Li2SrTaNbO7 in P4/mmm, 2 + 2 superlattice by DFT (LDA) → cell volume per atom 11.5 Å³ per atom
ordered Cd0.25Mg0.75Se0.5S0.5 in Pm, 2 + 2 superlattice by TPSS → cell volume per atom 25.5 Å³ per atom
Pt in I4/mmm by MACE-MPA-0 (machine-learned potential) → cell volume per atom 15.9 Å³ per atom; vs experiment: Pt (Fm-3m): volume = 15.08 Å³/atom (diffraction)
rocksalt lead sulphide by rev-vdW-DF2 → cell volume per atom 26.5 Å³ per atom; vs experiment: volume = 26.15 Å³/atom (diffraction)
ordered K0.5Na0.5HO in Pm by PBEsol+D3(BJ) → cell volume per atom 11.9 Å³ per atom
AlGaSb2 in P3m1 by DFT (PBEsol) → cell volume per atom 28.8 Å³ per atom
CoNiB2 in Amm2 by SevenNet-l3i5 (machine-learned potential) → cell volume per atom 7.9 Å³ per atom
ordered ZrSSe0.25Te0.75 in Cm by SevenNet-0 (machine-learned potential) → cell volume per atom 27.2 Å³ per atom
magnesium indium germanide Mg3In3Ge2 in Pm by DFT (PBE) → cell volume per atom 22.8 Å³ per atom
Bi2ScFeO6 in R3, 2 + 2 superlattice by DFT (PBE) → cell volume per atom 13.6 Å³ per atom
vanadium chromium molybdenum nitride VCrMo2N4 in P-3m1, 2 + 2 superlattice by MACE-MPA-0 (machine-learned potential) → cell volume per atom 9.4 Å³ per atom
zincblende Si0.5Ge0.5, 1 + 1 superlattice by DFT (LDA) → cell volume per atom 21.1 Å³ per atom
silver lithium antimonide AgLi2Sb in Fm-3m by PET-MAD-S 1.6 (machine-learned potential) (remark: doubtful: the cell's symmetry or starting geometry may have kept it from a lower structure) → cell volume per atom 17.6 Å³ per atom; vs experiment: AgLi2Sb (F-43m): volume = 17.83 Å³/atom (diffraction)
Ti4Si2PbGe in Pmmm, 1 + 1 superlattice by PET-MAD-S 1.6 (machine-learned potential) (remark: doubtful: the cell's symmetry or starting geometry may have kept it from a lower structure) → cell volume per atom 16.6 Å³ per atom
PtSeTe in P3m1 by PET-MAD-S 1.6 (machine-learned potential) (remark: doubtful: it relaxed to a cell whose proportions differ from the given one's by over 8%) → cell volume per atom 24.1 Å³ per atom
Na-Zn-Sn compound Na6ZnSn2 in C2/m by DFT (PBE) → cell volume per atom 28.8 Å³ per atom; vs experiment: volume = 28.26 Å³/atom (293 K, diffraction)
Mn-Cr-Rh-Co compound MnCrRhCo in P4/nmm, 1 + 1 superlattice by DFT (PBEsol) → cell volume per atom 12.3 Å³ per atom
LaBiTe2F2 in P3m1, 1 + 1 superlattice by DFT (r2SCAN) → cell volume per atom 27.5 Å³ per atom
copper thallium indium selenide Cu2TlInSe4 in I-4 by PET-OMat-S (machine-learned potential) → cell volume per atom 26.0 Å³ per atom
Al3Ga3P4As2 in Cm, 1 + 1 superlattice by GFN1-xTB (tight binding) → cell volume per atom 22.1 Å³ per atom
Cu6GaSn in P-6m2, 1 + 1 superlattice by SevenNet-0 (machine-learned potential) → cell volume per atom 13.6 Å³ per atom
ordered Ga0.5Al0.5As0.75Sb0.25 in C2 by PET-MAD-S 1.6 (machine-learned potential) → cell volume per atom 24.3 Å³ per atom
SbAlNAs in P3m1 by DFT (PBE) → cell volume per atom 21.2 Å³ per atom
ordered GaAl0.5In0.5O3 in Pm, 2 + 2 superlattice by DFT (PBEsol) → cell volume per atom 11.1 Å³ per atom